DFT results

Within HSE06, orthorhombic BPH₆ (Pmn2₁) is found to have a theoretical least direct gap of 7.52 eV.
Within r2SCANh, tetragonal Li₃Ta₃OS₂F₁₂ (P4/n) is found to have a theoretical least direct gap of 4.54 eV, a theoretical band gap with spin-orbit coupling of 4.39 eV, a density of 4.37 g/cm³ and an energy above competing phases of 44 meV/atom.
Within HSE06, rhombohedral LaBi₃Ge₃Se₃S₉ (R3c) is found to have a theoretical least direct gap of 2.11 eV.
Within HSE06, trigonal YCdSbTe (P3m1) is found to have a theoretical least direct gap of 1.81 eV, a density of 5.75 g/cm³ and an energy above competing phases of 44 meV/atom.
triclinic CsLiGa₂S₂Cl₄ (P1) was studied in HSEsol, where its theoretical least direct gap equals 4.92 eV, its theoretical band gap with spin-orbit coupling equals 4.78 eV, its density equals 3.06 g/cm³ and its energy above competing phases equals 24 meV/atom.
orthorhombic NaAgSb₂ (P2₁2₁2₁) was studied in HSE06, where its theoretical least direct gap equals 0.86 eV, its density equals 5.56 g/cm³ and its energy above competing phases equals -18 meV/atom.
Within HSEsol, orthorhombic Cs₂ZnO₂ (Ibam) is found to have a theoretical least direct gap of 3.54 eV, a density of 5.55 g/cm³ and an energy above competing phases of 28 meV/atom.
chalcopyrite copper aluminum disulfide was studied in HSE06, where its theoretical least direct gap equals 3.16 eV. When it is measured, the band gap is 3.5 eV (chalcopyrite).
cubic Cs₃WO₃N (P2₁3) was studied in HSE06, where its theoretical least direct gap equals 4.43 eV.
Within HSE06, cubic boron oxide (Ia3̄) is found to have a theoretical least direct gap of 8.31 eV.
Within HSE06+D3, Y2Te3 (Immm) is found to have a theoretical least direct gap of 1.75 eV, a density of 5.67 g/cm³ and an energy above competing phases of 74 meV/atom.
Within HSE06, orthorhombic AlNbO₃ (Pmn2₁) is found to have a theoretical least direct gap of 2.22 eV.
Within HSE06, α-potassium nitrate is found to have a theoretical least direct gap of 5.00 eV.
Within HSE06, tetragonal MgP₂N₄ (I4̄2d) is found to have a theoretical least direct gap of 4.56 eV.
Within HSE06, monoclinic TlCu₂VTe₄ (Cc) is found to have a theoretical least direct gap of 1.00 eV.
hexagonal Rb₂I₃O₈(IO₃) (P6₃) was studied in HSEsol, where its theoretical least direct gap equals 4.28 eV, its theoretical band gap with spin-orbit coupling equals 4.19 eV, its density equals 4.81 g/cm³ and its energy above competing phases equals -10 meV/atom.
Within HSE06, orthorhombic CaGe₂O₅ (Pbam) is found to have a theoretical least direct gap of 4.89 eV, a density of 5.07 g/cm³ and an energy above competing phases of 5 meV/atom. When CaGe2O5 (phase not stated) is measured, the density is 4.86 g/cm³.
cubic ThCoBi (F4̄3m) was studied in r2SCAN, where its theoretical least direct gap equals 1.07 eV.
monoclinic lithium metavanadate (P2₁/c) was studied in r2SCAN, where its theoretical least direct gap equals 3.46 eV. In the lab, LiVO3 (C2/c) shows a band gap of 3.1 eV (powder, 295 K, diffuse reflectance).
rhombohedral barium titanate was studied in HSE06, where its theoretical least direct gap equals 4.51 eV, its density equals 5.98 g/cm³ and its energy above competing phases equals -29 meV/atom. In experiments on BaTiO3 (P4mm), the smallest direct gap is 3.05 eV (298 K, optical absorption). In experiments on BaTiO3 (perovskite, P4mm), the density is 6.02 g/cm³.
Within HSE06, hexagonal HoNb₃O₆ (P6₃22) (remark: 4f levels left out) is found to have a theoretical least direct gap of 2.19 eV.
orthorhombic Cu₂SiO₃ (Cmcm) was studied in HSE06, where its theoretical least direct gap equals 3.40 eV, its density equals 2.68 g/cm³ and its energy above competing phases equals 64 meV/atom.
monoclinic Sc₂GeO₅ (C2/c) was studied in HSE06, where its theoretical least direct gap equals 6.18 eV.
orthorhombic Sn₂TeS (Pmc2₁) was studied in r2SCAN+rVV10, where its theoretical least direct gap equals 0.74 eV.